Compound, Symmetry, Case, Theory, Remark, Result, experiment
hcp Ti, -, "N diffusing interstitially, path: the lowest for long-range travel", DFT (PBEsol), -, diffusion energy barrier 2.37 eV, -
gas-phase dissociative electron attachment e⁻ + ZnEt(nPr) → Zn(nPr) + C2H5⁻, -, -, CCSD(T)//ωB97X-D3(BJ), not checked against measurements, 0 K thermochemical limit for the reaction 3.14 eV, -
InGaZnO₄ with an amorphous structure, -, "O atom (bonded to 1 In, 2 Ga and 1 Zn at 1.85 to 2.40 Å), defect-free, quenched sample 8", r2SCAN meta-GGA, such values missed their lab check; a learned potential made the glass, ¹⁷O C_Q 3.24 MHz; quadrupole asymmetry parameter η 0.37, -
reaction IrCp(CO)* → Ir(Cp)* + CO* on Ir(111), -, -, harmonic transition-state theory on r²SCAN+rVV10//rev-vdW-DF2, the same calculation in rev-vdW-DF2 missed its lab check on barriers, "base-10 logarithm of the forward reaction rate constant in s⁻¹ at 200 °C 12.3; base-10 logarithm of the forward reaction rate constant in s⁻¹ at 300 °C 12.3; base-10 logarithm of the forward reaction rate constant in s⁻¹ at 400 °C 12.4; log10(k_rev/s⁻¹) at 300 °C, per site at unit coverages 7.9", -
an isolated pair of neutral Ne and Hf atoms, -, lowest electronic state found, scalar-relativistic r²SCAN, -, HOMO level at 2 Å separation -3.24 eV; HOMO level at 2.2 Å separation -3.33 eV; HOMO level at 2.4 Å separation -3.52 eV; HOMO level at 2.6 Å separation -3.58 eV; HOMO level at 2.8 Å separation -3.61 eV; HOMO level at 3 Å separation -3.68 eV, -
single Zn adatom supported on a MoS₂ monolayer sheet, -, -, rev-vdW-DF2, the same calculation in r2SCAN+rVV10 missed its lab check on metal adatoms, "E_ads (vs. isolated atom, negative = bound) -0.163 eV", -
gaseous CHClI⁻, -, "singlet, anion of: chloroiodomethyl radical", ωB97X-D3(BJ), -, distance between C and H 1.102 angstrom; distance between C and Cl 1.859 angstrom; distance between C and I 2.254 angstrom; Cl–C–H angle 99 degrees; Cl–C–I angle 105 degrees; H–C–I angle 96 degrees, -
bare Mo(110), -, "HfCl4 adsorbed on a full inhibitor layer of ethanol (bound by EtOH → C2H5O* + ½ H2; 5.9 per nm²), less one molecule per cell,, 1.54 nm² cell", rev-vdW-DF2//r²SCAN+rVV10, not checked against measurements; it binds more strongly between the inhibitors; its electronic state is in doubt; the reference layer relaxed to a lower form, E_ads of the molecule (negative = bound) -0.32 eV, -
a-In–Ga–Zn–O with cation ratio In:Ga:Zn = 1:1:2, -, "Zn atom (bonded to 4 O at 1.94 to 2.02 Å), defect-free, quenched sample 3", r²SCAN with semicore states, such values missed their lab check; a learned potential made the glass, zinc-67 quadrupolar coupling C_Q -5.7 MHz, -
gaseous IrCp(thf), -, name: (cyclopentadienyl)(tetrahydrofuran)iridium, PBE0-D3(BJ)//ωB97X-D3(BJ), not checked against measurements; a ground state's spin is unsure, vertical IP 5.48 eV; adiabatic IE 5.26 eV; adiabatic EA with the anion optimized to a complex of weakly interacting fragments 0.28 eV; E(neutral) − E(anion) at the optimised anion geometry (weakly bound fragments) 1.45 eV, -
"WO₂Cl₂ + SiH₂Cl₂ → WO(SiH₂ClO)Cl₃ (addition, gas phase)", -, -, PBE0-D3(BJ)//ωB97X-D3(BJ), not checked against measurements, enthalpy change from reactants to products at 298 K -60.8 kJ mol⁻¹, -
Co3B, Pnma, -, rev-vdW-DF2, not checked against measurements, harmonic formation free energy at 200 °C -0.193 eV per atom; harmonic formation free energy at 300 °C -0.195 eV per atom; harmonic formation free energy at 400 °C -0.196 eV per atom, -
gaseous Bi(NH2)2, -, name: diamidobismuth, PBE0-D3(BJ)//ωB97X-D3(BJ), not checked against measurements, vertical IP 6.92 eV; adiabatic IE 6.56 eV; electron affinity at the fixed neutral geometry 0.55 eV; adiabatic electron affinity EA_ad 1.06 eV; anion vertical detachment energy 1.21 eV, -
decomposition of adsorbed cyclo[CH₂CH₂CH₂CH₂CH₂CH₂] to adsorbed cyclo[CH₂CH₂CH₂CH₂CH₂CH] and adsorbed H on Si-terminated tetragonal WSi₂(112), -, -, harmonic transition-state theory on RPBE//rev-vdW-DF2, -, "log10(k_rev/s⁻¹) at 300 °C, per site at unit coverages -5.3; log10 of the reactive uptake coefficient per gas-surface collision at T = 300 °C -18.1", -
anti-NiAs-type BRh, -, -, RPBE + Boltzmann transport with electron-phonon scattering, the same calculation in r2SCAN missed its lab check on Hall coefficients for a constant mean free path, "normal Hall coefficient at 295 K (low field along a, negative for n-type conduction) 4.36 ×10⁻¹⁰ m³/C; low-field ordinary Hall coefficient RH at 295 K for B ∥ c -0.342 ×10⁻¹⁰ m³/C; direction-averaged ordinary low-field Hall coefficient RH at 295 K (negative for electrons) 2.79 ×10⁻¹⁰ m³/C; phonon-limited Hall mobility at 295 K from direction-averaged transport coefficients 34 cm²/Vs", -
In-Ga-O in the amorphous phase (In:Ga at. ratio 1:5), -, "O atom (bonded to 3 Ga; 3.55 Å from the defect) at interstitial H (charge +1; as a hydroxyl; nearest metals Ga at 2.4 Å, Ga at 2.5 Å, In at 2.7 Å, Ga at 2.8 Å and Ga at 3.0 Å)", r2SCAN meta-GGA, "not checked against measurements; a learned potential made the glass; without the cell's charged background, about 0.2 eV higher per unit of positive charge; with the core hole its sign may differ", O 1s XPS binding energy shift (initial-state approximation) referenced to the mean of all O sites in the defect-free film -0.22 eV; defect-induced initial-state shift in the O 1s binding energy of the same atom 0.37 eV, -
a-In–Ga–Zn–O with cation ratio In:Ga:Zn = 3:1:2, -, "O atom (bonded to 2 In and 1 Zn; 3.94 Å from the defect) at an O vacancy (charge 0; the missing O was bonded to 1 In, 2 Ga and 1 Zn; nearest metals In at 1.7 Å, Ga at 2.0 Å, Zn at 2.1 Å, Ga at 2.2 Å and In at 3.7 Å)", r2SCAN meta-GGA, such values missed their lab check; a learned potential made the glass; it may ionize in a larger cell, ¹⁷O C_Q 4.31 MHz; quadrupole asymmetry parameter η 0.25, -
gas-phase reaction Mo(OtBu)6 → Mo(OH)(OtBu)5 + Me2C=CH2, -, -, transition-state theory on ωB97M(2)//PBE0-D3(BJ), not checked against measurements, log10 k∞ (s⁻¹) at 200 °C -6.8; log10 k∞ (s⁻¹) at 300 °C -3.2; log10 k∞ (s⁻¹) at 400 °C -0.8, -
gaseous MoCl3(NMe2)⁻, -, "quartet, anion of: trichloro(dimethylamido)molybdenum", r²SCAN-D4//ωB97X-D3(BJ), -, electronic energy of the doublet relative to the quartet 0.62 eV, -
NaCl-type PSn, -, "(110) top surface, current along [1-10], single crystal with fully diffuse surfaces", r²SCAN + a Boltzmann size-effect model, not checked against measurements; its bulk resistivity comes from a calculation that missed its lab check, 295 K resistivity of a 5 nm-thick film 23.9 uOhm cm; 295 K resistivity of a 10 nm-thick film 16.3 uOhm cm; 295 K resistivity of a 20 nm-thick film 12.4 uOhm cm, -
the gas-phase reaction Hf(MeCp)2(CH3)2 + Si(OH)2(OSiH3)2 → Hf(OSi(OH)(OSiH3)2)(MeCp)(CH3)2 + MeCpH, -, second reactant: a molecular model of a geminal silanol; surface modeled: silica; MeCpH: 1-methylcyclopentadiene, ωB97X-D3(BJ), -, "reacting H-O bond distance in reactant 2 0.96 angstrom; H-O Mayer BO (reacting bond, reactant 2) 0.93", -
In-Ga-O in the amorphous phase (In:Ga at. ratio 1:1), -, "O vacancy holding two H (charge +1; as H2; the missing O was bonded to 1 In and 2 Ga; nearest metals Ga at 1.8 Å, In at 2.1 Å, Ga at 3.0 Å, Ga at 3.0 Å and Ga at 3.2 Å)", HSE06 on r²SCAN geometries, not checked against measurements; a learned potential made the glass; it may ionize in a larger cell; this form is never the stable one in HSE06, "rms EPR linewidth ΔB_rms (whole pattern, In, Ga and H hyperfine structure) 154.1 mT; root-mean-square width of the entire electron spin resonance spectrum arising from indium, gallium and hydrogen hyperfine interactions (neglecting the nucleus that broadens it most) 79.2 mT; effective fraction of the ~180-atom cell over which the spin is delocalised (participation ratio) 0.039", -
Br₂* ⟶ 2 Br* on Al₃Ti(110) with Al termination, -, -, harmonic transition-state theory on optB88-vdW//rev-vdW-DF2, "the same calculation in rev-vdW-DF2 missed its lab check on barriers; no saddle, as the path falls straight to the products; a reactant or product has no intact minimum", "log10(k_rev/s⁻¹) at 300 °C, per site at unit coverages -6.7", -
β-Si₃N₄(0001) slab with 6.0 NH₂ and 6.0 NH surface sites per nm², -, "reaction N-H* + SiH2(NEt2)2 → N-SiH(NEt2)2* + H2 (first ligand exchange), 1.50 nm² cell", r²SCAN+rVV10, -, final-state Si–N bond length (new bond) 1.71 angstrom, -
h-BN, "P6₃/mmc, no. 194", "Hᵢ–B_N center, at the measured lattice, charge +1, Cs symmetry, local vibrational mode: the 2nd highest of 2, mainly a stretch of B-H", r2SCAN meta-GGA, -, harmonic vibrational frequency 1920 1/cm; harmonic wavenumber for a supercell of 96 lattice sites with single-k-point sampling 1910 1/cm; ω_harm (¹¹B → ¹⁰B at one B site 1.30 Å from the defect H) 1926 1/cm, -
the reaction Al(N(CH3)2)* + H* → Al* + HN(CH3)2* on Al/Rh-terminated RhAl(110), -, -, rev-vdW-DF2, "the saddle is only one stage's, and another may be higher; DFT didn't follow the whole path", stretched Al-N bond length in the TS geometry (bond breaking) 1.95 angstrom; forming N-H bond distance at the TS 1.48 angstrom; magnitude of the TS imaginary frequency with the slab atoms held fixed 1327 1/cm; net Bader charge on the adsorbate in the activated complex 0.97 e; zero-point vibrational energy correction to the forward reaction barrier -0.02 eV, -
amorphous Al₂O₃ surface with an OH density of 7.2 nm⁻², -, "reaction [C5H7O2]* + AlMe2(OiPr) → Me* + [C5H7O2]AlMe(OiPr)* (AlMe2(OiPr) = isopropoxodimethylaluminium) at a full inhibitor layer of acetylacetone (enol) (bound by Hacac + OH* → C5H7O2* + H2O; 3.6 per nm²), less one molecule per cell,, 1.11 nm² cell, gas at 10 Pa", transition-state theory on HSE06-D3(BJ)//r²SCAN+rVV10, "not checked against measurements; a higher saddle may lie on the way; one patch of a glass that a learned potential made; the product can fall back, so it assumes a further step that takes 1 s; the slab has a lower form; with estimated vibrations", "log10(net TOF / s⁻¹) at 150 °C, without competing reactions -7.7; log10(net TOF / s⁻¹) at 250 °C, without competing reactions -9.4; log10(net TOF / s⁻¹) at 350 °C, without competing reactions -10.5", -
one Ar atom on a free-standing trigonal prismatic (1H) WS₂ monolayer with one top-plane S atom removed, -, -, rev-vdW-DF2 on r²SCAN+rVV10 geometries, r2SCAN+rVV10 missed its lab check on the few such cases measured, "adsorption energy (in its physisorption well on the upper side, negative if bound) -0.146 eV", -
ordered Sc₀.₁₂₅Al₀.₈₇₅N, "Cm, no. 8", "Re_Sc, an ordered alloy", G0W0@r²SCAN + r²SCAN relaxation energies, "spin-orbit coupling matters here, and is left out; less sure for a partly filled d or f shell; an unsure finite-size correction; the carriers may be the host's own; a charge may not be stable; the host's gap may be too narrow; not converged with the cell's size; not checked against measurements", (3+/4+) transition level above the valence band 0.51 eV, -
subsurface interstitial C under the Ru(0001) surface, -, "1.7 C atoms/nm², most stable site up to 2.15 Å deep", BEEF-vdW on rescaled rev-vdW-DF2 geometries, the same calculation in rev-vdW-DF2 missed its lab check on pure metals, "E_abs (C reference: CH₄(g) − 2 H₂(g), exothermic if < 0) 2.38 eV; energy referenced to carbon adsorbed on the surface 1.13 eV", -
Li2AgPb, F-43m, -, r2SCAN meta-GGA, -, unit-cell parameter a 6.692 angstrom, a = 6.678 Å (diffraction)
a-HfO₂-coated a-Al₂O₃, -, "interstitial H (charge -1; 4.2 Å into the amorphous HfO2 from the interface; nearest its centre are H at 0.0 Å, Hf at 2.0 Å and Hf at 2.0 Å) in a stack", PBEsol on HSE06 geometries, atoms' shifts narrowly missed their lab check; one small model of the interface; includes a wider rearrangement of the stack, "initial-state O 1s binding energy shift due to the defect, for a single atom 3.3 Å from the defect centre -0.08 eV; initial-state O 1s binding energy shift due to the defect, for a single atom 3.6 Å from the defect centre -0.40 eV; initial-state O 1s binding energy shift due to the defect, for a single atom 3.7 Å from the defect centre 0.11 eV", -